Computed values

Q: What does revTPSS give for HfRh (Pm-3m, No. 221)?
A: The lattice constant a is 3.232 Å.
In the lab, it shows a = 3.227 Å (diffraction).

Task: estimate the PBE+D3 result for NaNO2 (Imm2).
Answer: lattice constant a 3.537 Å, lattice constant b 5.437 Å and lattice constant c 5.546 Å
Experimentally, it has a = 3.642, b = 5.375, c = 5.653 Å (diffraction, on the paper's own axes).

Q: What does MS2 give for delafossite LaCuO2 (R-3m, No. 166)?
A: The lattice constant a is 3.842 Å and the lattice constant c is 16.767 Å.
In experiments on it, a = 3.83, c = 17.1 Å (diffraction).

Task: estimate the HSE06 result for alpha-quartz germania.
Answer: lattice constant a 5.069 Å and lattice constant c 5.700 Å
Experimentally, GeO2 (P3121) has a = 4.987, c = 5.652 Å (alpha-quartz type, 300 K, diffraction).

Q: What does optB86b-vdW give for TlGaTe2 (I4/mcm)?
A: The lattice constant a is 8.445 Å and the lattice constant c is 6.876 Å.
Measurements on TlGaTe2 (I4/mcm) find a = 8.43, c = 6.858 Å (TlSe type, 298 K, X-ray powder diffraction).

Q: What does HSE06+D3 give for nickel orthoborate kotoite (remark: D3 may have made this false)?
A: The lattice constant a is 4.444 Å, the lattice constant b is 5.368 Å and the lattice constant c is 8.250 Å.
As measured, it has a = 4.459, b = 5.396, c = 8.297 Å (diffraction, on the paper's own axes).

Task: estimate the HSE06 result for cuprostibite (dicopper antimonide).
Answer: lattice constant a 4.000 Å and lattice constant c 6.169 Å
Experimentally, it has a = 4 Å (tP6).

Q: What does HSEsol give for cubic GaMo4S8?
A: The lattice constant a is 9.648 Å.
In experiments on it, a = 9.73 Å (single crystal, X-ray diffraction).